formula  symmetry  system  experimental value  functional  remark  result
Ho3MnSe6  Cmc2_1  -  -  PBE  -  lattice parameter a 11.14 Å; unit-cell parameter b 13.66 Å; c 6.793 Å
Hf2ZrTi3N6  Cm  -2% biaxial strain in the (001) plane  -  PBEsol  -  lattice parameter a 13.24 Å; unit-cell parameter b 3.042 Å; c 6.267 Å; ρ 9.114 g/cc; average nearest-neighbor distance ⟨dNN⟩ 2.098 Å; shortest center-to-vertex distance in the Ti coordination polyhedron 2.035 Å
CrVAsP  P3m1  at 1.5 GPa  -  PBEsol  -  lattice parameter a 3.094 Å; c 6.316 Å; ρ 6.624 g/cc; average nearest-neighbor distance ⟨dNN⟩ 2.344 Å; mean distance between the chromium site and the 6 closest atoms 2.361 Å
AgCuNiSn  Pmm2  ε_[001] = -1.5%, uniaxial  -  PBE  -  lattice parameter a 4.496 Å; unit-cell parameter b 5.491 Å; c 5.036 Å; ρ 9.318 g/cc; average nearest-neighbor distance ⟨dNN⟩ 2.686 Å; shortest center-to-vertex distance in the Cu coordination polyhedron 2.703 Å
Pt3CoGeSi3  Pm  at 16 GPa  -  PBEsol  -  lattice parameter a 5.300 Å; unit-cell parameter b 3.461 Å; c 5.823 Å; ρ 12.45 g/cc; average nearest-neighbor distance ⟨dNN⟩ 2.325 Å; mean distance between the cobalt site and the 10 closest atoms 2.509 Å
KCd4P3  R-3m  -3% biaxial strain in the (0001) plane  unstrained KCd4P3 (R-3m): a = 4.353, c = 35.381 Å (200 K, diffraction)  PBEsol  -  lattice parameter a 4.199 Å; c 35.91 Å; ρ 5.287 g/cc; average nearest-neighbor distance ⟨dNN⟩ 2.639 Å; shortest center-to-vertex distance in the Cd coordination polyhedron 2.487 Å; distance from cadmium to the furthest atom in its first coordination sphere 2.692 Å
MoReSSe3  P3m1  -  -  PBE+D3(BJ)  -  lattice parameter a 3.245 Å; c 12.45 Å; ρ 8.063 g/cc; average nearest-neighbor distance ⟨dNN⟩ 2.479 Å; shortest center-to-vertex distance in the Re coordination polyhedron 2.373 Å; distance from rhenium to the furthest atom in its first coordination sphere 2.557 Å
SrSc2TiO6  R32  -  -  PBE  -  lattice parameter a 5.591 Å; c 14.34 Å; ρ 4.124 g/cc; average nearest-neighbor distance ⟨dNN⟩ 1.972 Å
fcc nickel  -  -  a = 3.525 Å (powder XRD), density = 8.9 g/cm³ (cubic, 293 K)  PBE  -  lattice parameter a 3.516 Å; ρ 8.966 g/cc; average nearest-neighbor distance ⟨dNN⟩ 2.487 Å; minimum Ni–neighbor distance d_min 2.487 Å
Pb3SnSe4  P4/mmm  ε_[110] = +1.6%, uniaxial  -  PBE  -  lattice parameter a 4.396 Å; c 12.38 Å; ρ 7.331 g/cc; average nearest-neighbor distance ⟨dNN⟩ 3.068 Å; shortest center-to-vertex distance in the Sn coordination polyhedron 3.048 Å; distance from tin to the furthest atom in its first coordination sphere 3.134 Å
Ga4Al4N7As  Pm  at 3 GPa  -  PBE  -  lattice parameter a 5.652 Å; unit-cell parameter b 3.223 Å; c 10.90 Å; ρ 4.750 g/cc; average nearest-neighbor distance ⟨dNN⟩ 1.949 Å; shortest center-to-vertex distance in the As coordination polyhedron 2.257 Å
orthorhombic lanthanum tantalate  -  -  a = 3.946, b = 14.706, c = 5.664 Å (diffraction, on the paper's own axes)  r²SCAN  -  lattice parameter a 3.956 Å; unit-cell parameter b 14.73 Å; c 5.646 Å; ρ 7.750 g/cc; average nearest-neighbor distance ⟨dNN⟩ 2.024 Å
sodium bismuth titanate  C2/m  (100) in-plane biaxial strain of -1%  unstrained Na0.5Bi0.5TiO3 (alloy, rhombohedral perovskite, R3c): density = 6.01 g/cm³ (ceramic, X-ray density, powder XRD Rietveld)  r²SCAN  -  lattice parameter a 10.87 Å; unit-cell parameter b 5.370 Å; c 5.568 Å; ρ 4.656 g/cc; average nearest-neighbor distance ⟨dNN⟩ 1.935 Å; shortest center-to-vertex distance in the Bi coordination polyhedron 2.300 Å
TaAsCl  R3m  -  -  PBE+D3(BJ)  -  lattice parameter a 3.104 Å; c 20.81 Å; ρ 8.357 g/cc; average nearest-neighbor distance ⟨dNN⟩ 2.580 Å; shortest center-to-vertex distance in the Cl coordination polyhedron 2.511 Å; distance from chlorine to the furthest atom in its first coordination sphere 2.511 Å
ordered TiSe0.5S0.5  P-6m2  -  -  PBEsol  -  lattice parameter a 3.278 Å; c 6.603 Å; ρ 5.588 g/cc; average nearest-neighbor distance ⟨dNN⟩ 2.484 Å
MnNiAs2  P-3m1  -  -  PBE  not the ground state  lattice parameter a 3.573 Å; c 5.410 Å; ρ 7.313 g/cc; average nearest-neighbor distance ⟨dNN⟩ 2.453 Å; shortest center-to-vertex distance in the Ni coordination polyhedron 2.438 Å; distance from nickel to the furthest atom in its first coordination sphere 2.705 Å
NaMoO3  R-3c  input structure in space group R-3c  -  PBEsol  -  lattice parameter a 5.445 Å; c 13.36 Å; ρ 4.849 g/cc; average nearest-neighbor distance ⟨dNN⟩ 2.059 Å; minimum Mo–neighbor distance d_min 1.932 Å
rock-salt SrTe  Fm-3m  -2.4% biaxial strain in the (111) plane  unstrained SrTe (NaCl type, Fm-3m): a = 6.66 Å (298 K); unstrained SrTe (rock-salt, Fm-3m): density = 4.83 g/cm³  PBEsol  -  lattice parameter a 6.551 Å; ρ 5.091 g/cc; average nearest-neighbor distance ⟨dNN⟩ 3.276 Å; shortest center-to-vertex distance in the Te coordination polyhedron 3.276 Å; distance from tellurium to the furthest atom in its first coordination sphere 3.276 Å; perpendicular strain ε⊥ along the (111) normal 2.214 %
AlBP2  P-3m1  at 0.5 GPa  -  PBE+D3(BJ)  -  lattice parameter a 3.246 Å; c 12.45 Å; ρ 2.916 g/cc; average nearest-neighbor distance ⟨dNN⟩ 2.108 Å; shortest center-to-vertex distance in the B coordination polyhedron 1.930 Å; distance from boron to the furthest atom in its first coordination sphere 1.930 Å
HfSTe  P3m1  -  -  rVV10  -  lattice parameter a 3.820 Å; c 25.48 Å; ρ 6.975 g/cc; average nearest-neighbor distance ⟨dNN⟩ 2.715 Å
high-temperature LaIr2Si2  -  ε_[001] = +1%, uniaxial  unstrained LaIr2Si2 (P4/nmm): a = 4.187, c = 9.938 Å (powder XRD)  PBEsol  -  lattice parameter a 4.161 Å; c 10.02 Å; ρ 11.10 g/cc; average nearest-neighbor distance ⟨dNN⟩ 2.586 Å; shortest center-to-vertex distance in the La coordination polyhedron 3.167 Å; distance from lanthanum to the furthest atom in its first coordination sphere 3.301 Å
Pb2HgSn2Te5  P4mm  (001) in-plane biaxial strain of +1%  -  r²SCAN  doubtful: the k-mesh, or the interpolation on it, may be too coarse  lattice parameter a 4.493 Å
ordered Hf0.5Ti0.5O2  I-4m2  (001) in-plane biaxial strain of +1.5%  unstrained Hf0.5Ti0.5O2 (Pbcn): density = 7.21 g/cm³  PBE  -  lattice parameter a 3.969 Å; c 9.961 Å; ρ 6.144 g/cc; average nearest-neighbor distance ⟨dNN⟩ 2.002 Å; shortest center-to-vertex distance in the O coordination polyhedron 1.977 Å; distance from oxygen to the furthest atom in its first coordination sphere 2.133 Å
VBrCl  Cm  ε_[100] = -1%, uniaxial  -  PBE+D3(BJ)  -  lattice parameter a 5.986 Å; unit-cell parameter b 3.681 Å; c 6.028 Å; ρ 4.161 g/cc; average nearest-neighbor distance ⟨dNN⟩ 2.504 Å; shortest center-to-vertex distance in the Br coordination polyhedron 2.576 Å
gamma-gallium selenide  R3m  -  a = 3.755, c = 23.92 Å (γ); GaSe (hexagonal, P63/mmc): density = 5.03 g/cm³  PBE+D3(BJ)  -  lattice parameter a 3.773 Å; c 23.77 Å; ρ 5.056 g/cc; average nearest-neighbor distance ⟨dNN⟩ 2.460 Å
GaInAsSb  C2/m  at 4 GPa  -  PBEsol  -  lattice parameter a 5.849 Å; unit-cell parameter b 5.537 Å; c 5.960 Å; ρ 7.444 g/cc; average nearest-neighbor distance ⟨dNN⟩ 2.769 Å; shortest center-to-vertex distance in the Ga coordination polyhedron 2.769 Å
Ti3TaSi8  Cm  +1.2% uniaxial strain along [010]  -  PBEsol  -  lattice parameter a 7.005 Å; unit-cell parameter b 7.241 Å; c 6.924 Å; ρ 5.368 g/cc; average nearest-neighbor distance ⟨dNN⟩ 2.498 Å; shortest center-to-vertex distance in the Ta coordination polyhedron 2.598 Å
ordered Si0.5Sn0.5  Pmma  ε_[010] = -2%, uniaxial  -  LDA  -  lattice parameter a 4.151 Å; unit-cell parameter b 4.136 Å; c 6.031 Å; ρ 4.707 g/cc; average nearest-neighbor distance ⟨dNN⟩ 2.488 Å; shortest center-to-vertex distance in the Si coordination polyhedron 2.417 Å
ZrCrMn  Amm2  -  -  PBE  -  lattice parameter a 8.025 Å; unit-cell parameter b 5.050 Å; c 8.761 Å
HfSnSi2O8  Immm  -  -  r²SCAN  -  lattice parameter a 5.881 Å; unit-cell parameter b 6.307 Å; c 6.461 Å; ρ 6.671 g/cc; average nearest-neighbor distance ⟨dNN⟩ 1.838 Å
Sr3VMn2O9  R-3m  -  -  PBE+U  -  lattice parameter a 5.585 Å; c 21.29 Å
LaVCuGe  Pnma  -  -  PBE  -  lattice parameter a 6.773 Å; unit-cell parameter b 4.236 Å; c 11.43 Å